Calculated properties

| compound | symmetry | case | functional | remark | result | expt. |
|---|---|---|---|---|---|---|
| yellow TlI | - | - | rev-vdW-DF2 | - | V/N 39 Å3/atom | volume = 38.86 Å³/atom (diffraction) |
| AgW₄Ta₃ | Pm | - | SevenNet-0 (machine-learned potential) | without LO-TO splitting | ω_max(Γ) 198 cm⁻¹ | - |
| SnCa₂PI₃ | P4/mmm | - | MS2 | - | V/N 34 Å3/atom | - |
| α-Si₃N₄ | P31c | biaxial ε∥ = +0.5%, (112̄0) plane | HSE06+D4 | - | computed bandgap energy 6.1 eV | unstrained Si3N4 (P31c): optical gap = 5.6 eV (powder, diffuse reflectance edge) |
| Zn₃S₂Se | Cm | -1.6% [100] uniaxial strain | PET-MAD-S 1.6 (machine-learned potential) | - | strain energy Es 1.477 meV/atom; σ_uniaxial (tensile > 0) -1.401 GPa | - |
| InSbTe₃ | Immm | - | PBE | - | formation energy -0.1 eV atom⁻¹ | - |
| ordered In₀.₅Sc₀.₅N | P3m1 | pressure: 9 GPa | LDA | - | V/N 13 Å3/atom | - |
| ZrTiCrN₃ | Imm2 | biaxial ε∥ = +1%, (001) plane | MACE-MPA-0 (machine-learned potential) | - | V/N 10 Å3/atom | - |
| W₆Nb | C2/m | biaxial ε∥ = +3%, (001) plane | PBE | - | unit-cell edge length a 18.97 angstrom; lattice constant b 4.658 angstrom; c-axis length 2.706 angstrom; crystallographic density Dx 16.71 g cm⁻³; average nearest-neighbour interatomic distance 2.706 angstrom; shortest bond length from Nb to its first coordination sphere 2.706 angstrom | - |
| Al₇LaN₈ | P4/mmm | - | vdW-DF-C09 | - | DOS near EF (about ±0.4 eV) 0.077 states/eV per atom | - |
| MoW₂O₉ | Cmmm | biaxial ε∥ = +2%, (001) plane | rSCAN | doubtful | orientationally averaged effective hole mass (harmonic average) 1.926 m0 | - |
| MoS₂ | - | 2D sheet, both in-plane lattice constants changed by -1.2% | PBEsol | - | ionization energy 5.9 eV | - |
| cubic perovskite SnSrO₃ | - | - | PBEsol | doubtful | orientationally averaged effective hole mass (harmonic average) 1.012 m0 | - |
| LaTiSbO6 | P312 | - | GW (G0W0 from PBE) | - | computed bandgap energy 4.6 eV | - |
| SnPbP₂ | R3m | - | PBE+D3 | - | formation energy 0.1 eV atom⁻¹ | - |
| Ta₈C₅ | R3̄m | - | PBE | - | V/N 13 Å3/atom | - |
| ScMgKN₂ | P4̄m2 | - | AM05 | - | average electron effective mass 0.40 m0 | - |
| In₂As₂AlP₅ | R3m | - | PET-OMat-S (machine-learned potential) | - | V/N 24 Å3/atom | - |
| TaLi₂SbO₆ | R3 | biaxial ε∥ = +2.4%, (112̄0) plane | PBEsol | - | strain energy Es 11.35 meV/atom; mean in-plane normal stress in the tension-positive convention 7.343 GPa | - |
| CeCuSiH | P-3m1 | - | SevenNet-l3i5+D3(BJ) (machine-learned potential) | - | C44 51.12 GPa; Poisson's ratio (Voigt–Reuss–Hill average) 0.322; longitudinal wave velocity of the polycrystalline aggregate 5.116 km/s; transverse acoustic velocity vT in polycrystalline form 2.623 km/s; θD from the mean sound velocity 355.7 K | - |
| HfGeSi2O8 | Imm2 | at 5 GPa | AM05 | - | average electron effective mass 0.39 m0 | - |
| Al₂MgO₄ spinel | Fd3̄m | biaxial ε∥ = -1%, (001) plane | PBEsol+D3 | - | V/N 9 Å3/atom | unstrained Al2MgO4 (Fd-3m): volume = 9.45 Å³/atom (diffraction) |
| NiPt₂Pd | Pmmm | - | SevenNet-l3i5 (machine-learned potential) | - | formation energy 0.0 eV atom⁻¹ | - |
| SnNiCuAu | Pmn2₁ | +0.5% [001] uniaxial strain | LDA | - | DOS near EF (about ±0.2 eV) 0.464 states/eV per atom | - |
| Hf₂GeSiO₈ | I4̄ | biaxial ε∥ = +3%, (110) plane | PBE | - | c-axis length 10.88 angstrom; crystallographic density Dx 7.638 g cm⁻³; average nearest-neighbour interatomic distance 1.801 angstrom; shortest bond length from Ge to its first coordination sphere 1.795 angstrom; longest Ge bond length in the first coordination shell 1.810 angstrom; εzz (z normal to the (110) plane) -2.109 % | - |
| BaCaGa4O8 | Imm2 | +2% biaxial strain in the (001) plane | PBEsol | - | strain energy Es 4.891 meV/atom; mean in-plane normal stress in the tension-positive convention 2.947 GPa | - |
| In2AlSb3 | I-4m2 | - | PBEsol | - | θD from the mean sound velocity 220.2 K | - |
| Ni₄Co₂FeMn | Pmm2 | - | PBEsol | - | DOS near EF (about ±0.2 eV) 0.986 states/eV per atom; DOS spin polarization near EF -8.61 %; largest on-site spin moment 2.908 μ_B | - |
| Nb2CN | Fd-3m | - | LAK | doubtful: it includes the strain energy of another functional's geometry | energy per atom referenced to the R3̄m atomic arrangement 9.242 meV/atom | - |
| CoSi | Pmmn | - | PET-OMat-S (machine-learned potential) | - | formation energy -0.4 eV atom⁻¹ | CoSi (P213): formation enthalpy = -100 kJ/mol (298 K) |
| Nb₂Ta₂HfC₅ | Cm | biaxial ε∥ = -0.8%, (001) plane | r2SCAN | - | DOS near EF (about ±0.2 eV) 0.291 states/eV per atom | - |
| ZnGeN₂ | R3m | pressure: 5 GPa | PET-MAD-S 1.6 (machine-learned potential) | - | wavenumber of the lowest-lying optical phonon at the Brillouin zone centre (negative if imaginary) 132.0 cm⁻¹ | - |